First-principles data

When bismuth(III) telluride (C2/m) is calculated with r2SCAN+rVV10, the mean atomic volume is 34.7 Å3/atom. Experiment gives Bi2Te3 (R-3m) a volume of 33.95 Å³/atom (diffraction).